Calculated properties

| formula | space group | system | functional | remark | result | experimental value |
|---|---|---|---|---|---|---|
| Ba2MgAu | R3m | (11-20) surface, 19.0 Å film | r²SCAN | - | vacuum work function 2.7 eV | - |
| nickel(II) metavanadate (NiV2O6) | #38 | (010) slab, slab thickness = 8.0 Å | PBEsol+U | - | CBM depth below vacuum 6.3 eV | - |
| MgZrIrAl | #216 | - | PBEsol | - | mean atomic volume 16 A^3/atom | - |
| SrCa4Au2 | - | (001) film, with a thickness of about 8 Å, orientation given in the ordered crystal's own axes | PBEsol | - | vacuum work function 2.6 eV | - |
| La2Pd2Te | #127 | (100) slab, slab thickness = 11.7 Å | PBEsol | - | vacuum work function 2.7 eV | - |
| Ca2BN2F | #62 | Si(B) defect, sublattice concentration 1/8 | HSE06 | - | calculated largest energy gap near the Fermi level 1.970 eV; calculated occupied-unoccupied gap 1.970 eV; total spin moment ms of the cell 1 Bohr magnetons; maximum local spin moment 0.145 Bohr magnetons | - |
| Al2B5N5As2 | R3m | P substituting for N (site 4 of 5), 5% P | vdW-DF-cx | - | density of states within about 0.4 eV of the Fermi energy 0.075 states/eV per atom | - |
| Sb6S2Se4Te3 | P1 | neutral S vacancy (site 1 of 2), 30-atom cell | HSE06+D3(BJ) | - | calculated largest energy gap near the Fermi level 0.431 eV; calculated occupied-unoccupied gap 0.431 eV | - |
| Y3Co2Sn3 | #2 | Pb(Sn) defect (3-fold site), sublattice concentration 1/12 | MACE-MPA-0 (machine-learned potential) | - | energy of substitution 0.8 eV | - |
| CsRbNa2S2 | #99 | V(S)[0] defect (site 1 of 2), supercell of 48 atoms | r2SCAN+D4 | - | calculated largest energy gap near the Fermi level 2.069 eV; calculated occupied-unoccupied gap 1.215 eV | - |
| Ba3CaO4 | #221 | - | r²SCAN | - | mean atomic volume 20 A^3/atom | - |
| Fe4Pt4Ni | #139 | (100) slab, slab thickness = 8.1 Å | HSE06 | - | vacuum work function 4.5 eV | - |
| PdZn5 | Amm2 | (110) surface, 4.6 Å film | rev-vdW-DF2 | doubtful | density of states within about 0.2 eV of the Fermi energy 0.364 states/eV per atom | - |
| WMo3Se4Te4 | - | Mo(Se)[0] defect (site 3 of 4) in a sheet, supercell of 72 atoms | r2SCAN+D3(BJ)-ATM | doubtful: the cell isn't fully relaxed | CBM depth below vacuum 4.7 eV | - |
| TiCoAs | #62 | (010) slab, slab thickness = 5.5 Å | HSE06 | - | calculated Eg 0.0 eV | - |
| Mg2Zn2S3Se | Pm | neutral Mg vacancy (next to 4 S), 32-atom cell, from the pure elements | HSE06 | doubtful: it includes the strain energy of another functional's geometry | defect formation energy 6.9 eV | - |
| calcium magnesium nitride (CaMg2N2) | #164 | Si(N) defect, sublattice concentration 1/12 | Hartree-Fock | - | calculated largest energy gap near the Fermi level 2.503 eV; calculated occupied-unoccupied gap 0.000 eV | undoped CaMg2N2 (P-3m1): band gap 3.25 eV (powder, optical reflectance) |
| Sc5PtPd2 | #69 | - | r2SCAN+SOC | - | density of states within about 0.4 eV of the Fermi energy 1.011 states/eV per atom | - |
| CaLa2O2 | - | (101) film, ~12 Å thick, indexed on the ordered crystal's axes, outermost La replaced by Pr | PBEsol | - | vacuum work function 2.3 eV | - |
| Nb2Au | #129 | (100) slab, slab thickness = 8.4 Å | PBEsol | - | density of states within about 0.2 eV of the Fermi energy 0.803 states/eV per atom | - |
| RuNi2Cu2 | #166 | (0001) slab, slab thickness = 10.2 Å | WC | doubtful: it includes the strain energy of another functional's geometry | surface energy 1.9 J/m2 | - |
| Ca5Ag4Zn | #123 | (110) slab, slab thickness = 5.2 Å | r²SCAN | - | surface energy 0.6 J/m2 | - |
| Ti8Al | #139 | - | vdW-DF3-opt2 | doubtful: it includes the strain energy of another functional's geometry | E_form -0.1 eV/atom | - |
| monoclinic zinc diarsenide | - | Sb(Zn) defect (site 2 of 2), sublattice concentration 1/8 | MS1 | doubtful: it includes the strain energy of another functional's geometry | energy of substitution 2.0 eV | - |